According to DFT (PBEsol), delta-TiH2 has a density of electronic states g(E) within roughly 0.2 eV on either side of the Fermi level of 0.563 states/eV per atom and an average band velocity magnitude at E_F of 1.943 10⁵ m/s. According to DFT (PBEsol), cubic intermetallic W3Nb in Pm-3m has a density of electronic states g(E) within roughly 0.2 eV on either side of the Fermi level of 1.422 states/eV per atom and an average band velocity magnitude at E_F of 3.515 10⁵ m/s. At the DFT (PBEsol) level, Mo in Im-3m (at 7.5 GPa) shows a density of electronic states g(E) within roughly 0.2 eV on either side of the Fermi level of 0.613 states/eV per atom, an average band velocity magnitude at E_F of 8.193 10⁵ m/s, a polycrystalline shear modulus in the Voigt-Reuss-Hill approximation of 134.6 GPa, a polycrystalline Young's modulus (Hill) of 353.0 GPa, an elastic stiffness c11 of 538.7 GPa and an elastic stiffness c12 of 199.1 GPa. In the lab, Mo (bcc, Im-3m) at ambient pressure shows a shear modulus of 116 GPa, a Young's modulus of 324 GPa and a C12 of 173 GPa. In the lab, Mo (body-centered cubic, Im-3m) at ambient pressure shows a C11 of 465 GPa (quoted earlier experiment). At the DFT (LDA) level, tetragonal Nb4CN2 in I4/mmm shows a density of electronic states g(E) within roughly 0.2 eV on either side of the Fermi level of 0.471 states/eV per atom. At the AM05 level, tetragonal RuIrGeSi in P4mm shows a density of electronic states g(E) within roughly 0.2 eV on either side of the Fermi level of 0.474 states/eV per atom and an average band velocity magnitude at E_F of 4.961 10⁵ m/s. At the DFT (LDA) level, Pt2Al3 in P-3m1 (at 20 GPa) shows a density of electronic states g(E) within roughly 0.2 eV on either side of the Fermi level of 0.164 states/eV per atom. At the WC+SOC level, nickeline (NiAs) in P63/mmc shows a density of electronic states g(E) within roughly 0.2 eV on either side of the Fermi level of 0.564 states/eV per atom. According to DFT (PBE), tetragonal HfNbCSi in P4/mmm has a density of electronic states g(E) within roughly 0.2 eV on either side of the Fermi level of 0.447 states/eV per atom and an average band velocity magnitude at E_F of 4.874 10⁵ m/s. At the DFT (PBE) level, L12 ScAl3 in Pm-3m shows a density of electronic states g(E) within roughly 0.2 eV on either side of the Fermi level of 0.328 states/eV per atom, an average band velocity magnitude at E_F of 7.307 10⁵ m/s, a polycrystalline shear modulus in the Voigt-Reuss-Hill approximation of 68.03 GPa, a polycrystalline Young's modulus (Hill) of 161.8 GPa, an elastic stiffness c11 of 174.8 GPa and an elastic stiffness c12 of 42.78 GPa. Experiment gives ScAl3 (Pm-3m) a shear modulus of 68 GPa and a Young's modulus of 166 GPa (295 K). According to DFT (PBE), B19 MoPt (+1.5% biaxial strain parallel to (010)) has a density of electronic states g(E) within roughly 0.2 eV on either side of the Fermi level of 0.751 states/eV per atom, an average band velocity magnitude at E_F of 3.762 10⁵ m/s, a ΔE vs. the undeformed cell of 12.34 meV per atom and a mean in-plane normal stress in the tension-positive convention of 8.407 GPa. At the DFT (r2SCAN) level, AlB2-type ScB2 in P6/mmm shows a density of electronic states g(E) within roughly 0.2 eV on either side of the Fermi level of 0.281 states/eV per atom, an average band velocity magnitude at E_F of 6.309 10⁵ m/s, an isotropically averaged Drude plasma energy of 5.589 eV, an unscreened plasma energy in the basal plane of 5.711 eV, a c-axis unscreened plasma energy of 5.336 eV and a direction-averaged ρλ of 10.53 10⁻¹⁶ Ω m². At the DFT (r2SCAN) level, Lu in P63/mmc (remark: doubtful) shows a density of electronic states g(E) within roughly 0.2 eV on either side of the Fermi level of 1.665 states/eV per atom.